ZrNi3P3 in I4/mmm, (107) face, no spin; r2SCAN; WF 4.60 eV
Sc2CrMo2O12 in Fmm2; r2SCAN+rVV10; magnetization M 0.00 μ_B/atom
ZnMnF4 in P2_1/c; r2SCAN+U; incompressibility 82 GPa
Ca6Cu16Al7 in Fm-3m; r2SCAN; modulus of elasticity in shear 46 GPa; Young's modulus 116 GPa
ZrTe2 in Pnma; r2SCAN; magnetization M 0.00 μ_B/atom
Cs2Sc3O2N2 in P-3m1; r2SCAN+rVV10; crystal density 2.74 g cm⁻³; decomposition energy ΔE_d (compound minus competing phases) 51 meV/atom; atomisation energy per atom 5.55 eV/atom; density of states at the Fermi level 0.20 per eV per atom
SrGa2Te4 in I422; r2SCAN+rVV10; calculated E_g (direct) 0.85 eV [lab value: SrGa2Te4 (I4/mcm): band gap = 0.93 eV (powder, 295 K, diffuse reflectance)]
PtW8O23 in P1; HSE06; formation energy per atom -1.95 eV/atom